Calculated properties

MgSnTe₂ (space group #166), at 1.5 gigapascals by PET-OMAD-S (machine-learned potential) → volume 28 A^3/atom
BaSrBeAs2 (space group Cm) by r²SCAN+SOC → density of states within about 0.4 eV of the Fermi energy 0.087 states/eV per atom, E_mix (ref. Sr₂BeAs₂ and Ba₂BeAs₂, both Cmc21) 10.55 meV per atom
RhPt (space group P4/mmm) by rSCAN (remark: doubtful) → Fermi-surface average of v_F 3.949 10⁵ m/s
Mn₆Al₂GaSi₃ (space group #71) by DFT-PBEsol → net magnetic moment μ 1.0 Bohr magnetons per atom
Sr₃Se₂Te (space group #164) by DFT (LDA) → formation energy -2.0 eV/atom
MnFeAl₄ (space group #123) by PBEsol+SOC → net magnetic moment μ 0.2 Bohr magnetons per atom
Y4MoAl3 (space group I4/mmm), on the lattice of Sc4MoAl3 by DFT-PBEsol → density of states within about 0.2 eV of the Fermi energy 0.678 states/eV per atom
La2FeZnO6 (space group R-3), at 5 GPa by DFT-HSE06 → volume 11 A^3/atom
Y₃Al₂InN₆ (space group #12) by r²SCAN+D3(BJ)-ATM → volume 12 A^3/atom
KHS (space group #11) by DFT-r2SCAN → average distance from the K site to its 10 nearest neighbors 3.210 angstrom
SrH₂ (space group #225) by PET-OMAD-S (machine-learned potential) → polycrystalline Poisson's ratio ν (Hill average) 0.245, polycrystalline longitudinal elastic wave velocity v_l 4.646 km/s, transverse elastic wave velocity in the polycrystal 2.701 km/s, θ_D from the mean sound velocity 353.1 K
Li2GeN2 (space group I4/mmm) by DFT (LDA) → lowest zone-centre optic mode frequency (negative when imaginary) 165.7 cm^-1
Li₂GeSSe₂ (space group #36) by DFT-PBEsol → volume 22 A^3/atom
RuCu₈ (space group #139) by MACE-MPA-0 (machine-learned potential) → G_Hill 52.37 GPa, Hill Young's modulus E_H 140.2 GPa, elastic stiffness constant C11 233.8 GPa, elastic stiffness constant C12 77.52 GPa, elastic stiffness constant C13 129.0 GPa, elastic stiffness constant C33 166.6 GPa
Pb₄MgS₅ (space group #166), at 0.5 gigapascals by DFT-HSE06 → calculated VBM–CBM gap 0.7 eV
wurtzite-derived Mg2SbN3 (space group Cmc21), -2.4% uniaxial strain along [001], other dimensions held by DFT-HSE06 → calculated minimum direct band gap 2.752 eV
RuRhAl₂ (space group #123) by DFT-r2SCAN → θ_D from the mean sound velocity 555.8 K
ordered CdS₀.₄Se₀.₄Te₀.₂ (space group #160) by DFT-r2SCAN (remark: doubtful) → lattice thermal conductivity κ_L along c at 300 K 3.195 W m-1 K-1
C₂H₃AgClN (space group #11) by evGW0@PBEsol → calculated minimum direct band gap 5.898 eV
NaO₄Cl (space group #121) by MS2 → volume 13 A^3/atom; vs lab value: NaO4Cl (Cmcm): volume 13.58 Å³/atom (diffraction)
KTlGeCl5Br (space group Imm2) by rev-vdW-DF2 → lowest zone-centre optic mode frequency (negative when imaginary) 12.30 cm^-1
Li₃LaBi₂ (space group #164) by optB88-vdW (remark: doubtful: the gap is so narrow that the bands may be crossed or inverted) → calculated VBM–CBM gap 0.1 eV
MgAgAl4 (space group C2/m), +0.8% biaxial strain in the (001) plane by vdW-DF → density of states within about 0.2 eV of the Fermi energy 0.387 states/eV per atom, strain energy per atom 0.914 meV per atom, average in-plane normal stress (+ tensile, − compressive) 0.535 GPa
SnGe5C2 (space group R3m), +1.5% biaxial strain in the (0001) plane by AM05+SOC → density of states within about 0.2 eV of the Fermi energy 0.078 states/eV per atom